r²SCAN+rVV10 gives W₂Nb₂S₅Se₃ in #156 (at 3 GPa) a theoretical E_gap of 0.00 eV.
r²SCAN gives Sc₆BC in #10 (+1.6% biaxial strain in the (001) plane, other dimensions held) a theoretical E_gap of 0.00 eV.
HSE gives LaY₂Sc₃O₉ (lanthanum yttrium scandium oxide) in #8 a volume of 12.9 Å³ per atom.
GGA-PBEsol gives BaLiSbICl₅ in #1 an electron effective mass m* of 0.71 m_e.
HISS gives the Mg-Sc-Hf-Zr compound Mg₄Sc₆HfZr in #139 (+2% biaxial strain in the (001) plane) a near-Fermi-level density of states (DOS, window half-width ≈ 0.4 eV) of 0.692 states/eV per atom, an E_strained − E_unstrained of 1.711 meV atom⁻¹ and an avg. in-plane stress (+ = tension) of 0.667 GPa.
r²SCAN gives Sr₄Sb₂S in #139 a B0 of 36 GPa.
AM05 gives the Pd-Pt-Cu-Zn compound PdPtCu₄Zn₆ in #139 a near-Fermi-level density of states (DOS, window half-width ≈ 0.4 eV) of 0.303 states/eV per atom.
r²SCAN gives the Sr-Pt-Cu-Ga compound SrPtCuGa₂ in #129 a formation enthalpy of -0.65 eV per atom.
GGA-PBEsol gives MnPtCu2 in P4/mmm a lattice parameter a of 3.734 Å, a unit cell dimension c of 3.707 Å, a crystallographic density Dx of 12.12 g/cc, a ⟨dNN⟩ of 2.631 Å, a shortest Mn nearest-neighbour distance of 2.631 Å and a longest Mn–X distance (X = first-shell neighbor) of 2.640 Å.
optB86b-vdW predicts that the Ni-In compound Ni₃In in #221 has a volume of 12.8 Å³ per atom.
r²SCAN gives FePt2Zn in P4/mmm (+2.4% biaxial strain in the (001) plane, other dimensions held) a theoretical E_gap of 0.00 eV.
Experiment gives unstrained ZnCu2GeS4 (Pmn21) a smallest direct gap of 2.38 eV (300 K, electrolyte electroreflectance). r²SCAN+rVV10 predicts that wurtzstannite ZnCu₂GeS₄ (+1.6% uniaxial strain along [010]) has a theoretical minimum vertical band gap of 0.887 eV.